First-principles data

compound; symmetry; case; measured; theory; remark; result
Ba-Rh-Cd compound BaRh₃Cd₂; P6/mmm; -; -; AM05; -; E_form -0.03 eV/atom
A15 V₃Pd; -; -; volume 14.07 Å³/atom (diffraction); LDA; -; volume per atom 13.1 Å3/atom
C₂₂H₁₀Cl₄N₂; P-1; at 4 GPa; -; DD-RSH-CAM; -; theoretical direct band gap 2.705 eV
chromium ruthenium zinc nitride CrRu₂ZnN; P4/mmm; -; -; PBEsol+SOC; -; net magnetization 0.45 μB per atom
ordered Cd₀.₈Zn₀.₂S; R3m; +0.8% biaxial strain in the (0001) plane; -; r2SCAN; -; out-of-plane strain ε_⊥ for the (0001) orientation -0.684 %
CSi2; P3m1; -; -; LDA; -; near-Fermi-level density of states (DOS, window half-width ≈ 0.4 eV) 0.197 states/eV per atom
Co-Ag-Cu-Ru compound Co₂Ag₂CuRu; C2/m; -; -; PBEsol; -; E_form 0.43 eV/atom
Ba3Mg6Pt3Ag2Au; Fmm2; +3% biaxial strain in the (010) plane, other dimensions held; -; r2SCAN; -; "mean distance to the closest neighbouring atom 2.900 Å; shortest bond length from Au to its first coordination sphere 2.870 Å; longest Au–neighbour distance in the first coordination sphere 3.008 Å"
ordered Hf₀.₅Ti₂.₅Sn₂; P4/m; -0.75% biaxial strain in the (001) plane; -; PBEsol; -; "near-Fermi-level density of states (DOS, window half-width ≈ 0.2 eV) 0.916 states/eV per atom; strain energy 1.760 meV atom⁻¹; mean in-plane normal stress in the tension-positive convention -1.605 GPa"
Na3InCl6; R3; at 4 GPa; -; r2SCAN; -; volume per atom 22.2 Å3/atom
Sn₄Ge₂Se₃Te₃; P2/m; at 1 GPa; -; r2SCAN; -; "longest Te–neighbour distance in the first coordination sphere 3.151 Å; ΔV/V -1.891 %"
cesium lithium mercury telluride CsLiHgTe₂; I-4m2; -; -; MS0; -; theoretical direct band gap 0.995 eV
V-Fe-Ir-Ni compound VFeIrNi; Pmmm; -1% biaxial strain in the (001) plane; -; LDA; doubtful; net magnetization 0.36 μB per atom
GeSnO₂Cl₂; P4mm; -; -; rev-vdW-DF2; -; near-Fermi-level density of states (DOS, window half-width ≈ 0.2 eV) 0.457 states/eV per atom
CeCuHf2N4; Cmcm; +2.4% biaxial strain in the (001) plane; -; PBEsol; -; volume per atom 12.4 Å3/atom
Cu₈In₂SnPbSb₄; Cmmm; on the lattice of Au8In2SnPbSb4; -; HSEsol; -; theoretical E_gap 0.00 eV
CsTcBr6; R-3m; -; -; LDA; without LO-TO splitting; ω_max(Γ) 245 cm^-1
CuIF₆; P3m1; -; -; PBEsol; -; "near-Fermi-level density of states (DOS, window half-width ≈ 0.4 eV) 0.352 states/eV per atom; relative energy vs. R-3 ordering 62.28 meV atom⁻¹"
barium aluminum tin phosphide Ba₂AlSnP; P2₁/m; -; -; PBEsol; -; E_form -0.76 eV/atom
ordered Si₀.₅Ge₀.₃₇₅Sn₀.₁₂₅; Amm2; at 1 GPa; -; PBEsol; -; theoretical E_gap 0.00 eV
AlHf2NbO8; I-4m2; -; -; SCAN; -; "orientationally averaged effective hole mass (harmonic average) 2.115 m_0; median of the optical transition energies 8.660 eV"
PbCdSeTe; P3m1; -; -; revTPSS; -; volume per atom 36.6 Å3/atom
fcc Ni; -; +1.5% uniaxial strain along [111], other dimensions held; unstrained Ni (Fm-3m): ordered moment 0.6 μB (for Ni, reduced to saturation at 0 K); BLYP; -; "near-Fermi-level density of states (DOS, window half-width ≈ 0.2 eV) 1.703 states/eV per atom; ⟨v_F⟩ 2.744 10⁵ m/s; spin polarization P close to the Fermi level -80.54 %; highest spin magnetic moment among all atomic sites 0.627 μB"
gadolinium nickel magnesium germanide GdNiMg₄Ge₂; R-3m; -; -; PBEsol+DMFT; -; "maximum long-time d-shell magnetic moment in the paramagnetic phase 0.018 μB; largest instantaneous d-shell magnetic moment 0.751 μB; quasi-particle mass in units of the bare band mass 1.019"